[LDA] Li4HfCO6 [C2], at 16 GPa: theoretical lowest direct bandgap = 4.256 eV
[HSE06+D3(BJ)] CdSnO3 (cadmium metastannate) [R32, rhombohedral]: theoretical lowest direct bandgap = 2.166 eV; vs lab value: CdSnO3 (Pnma): band gap 3.0 eV (powder)
[GW (G0W0 from PBE)] rock-salt barium monotelluride: theoretical lowest direct bandgap = 3.039 eV
[HSE] ordered GeS0.25Se0.75 [Pm, monoclinic], under 3 GPa: theoretical lowest direct bandgap = 1.398 eV
[PBE0@PBE] Cs2RbYF6 [Fm-3m, cubic]: theoretical lowest direct bandgap = 9.554 eV
[HSE06@PBE] CsHSO4 (caesium hydrogen sulfate) [P2_1/c, monoclinic], -2.4% [100] uniaxial strain, lateral dimensions fixed: theoretical lowest direct bandgap = 7.646 eV
[HSE06@PBE] NaZnHCl2 [Pmmm, orthorhombic]: theoretical lowest direct bandgap = 4.654 eV
[HSE] SnS (stannous sulfide) [P4/nmm, tetragonal]: theoretical lowest direct bandgap = 0.783 eV; vs lab value: SnS (alpha-SnS, orthorhombic Pnma): smallest direct gap 1.39 eV (single crystal, 27 K, spectroscopic ellipsometry)
[GGA-PBEsol] ZnSnN2 (zinc tin nitride) [R-3m, rhombohedral], constrained to the ZnGeN2 lattice: theoretical lowest direct bandgap = 1.363 eV
[HSE06@PBE] InGa5N6 [Cm, monoclinic], [001] axis strained uniaxially by +1%: theoretical lowest direct bandgap = 2.309 eV
[PBEsol+D3(BJ)] In9Ga3Se6TeS5 [P31m, trigonal], ε_biax = -3% in the (0001) plane, all other strains zero: theoretical lowest direct bandgap = 0.958 eV
[r²SCAN] B20 RuGe [P213], at 8 GPa: theoretical lowest direct bandgap = 0.322 eV; vs lab value: RuGe (B20 cubic, P213) at ambient pressure: band gap 0.15 eV (ceramic, electrical resistivity)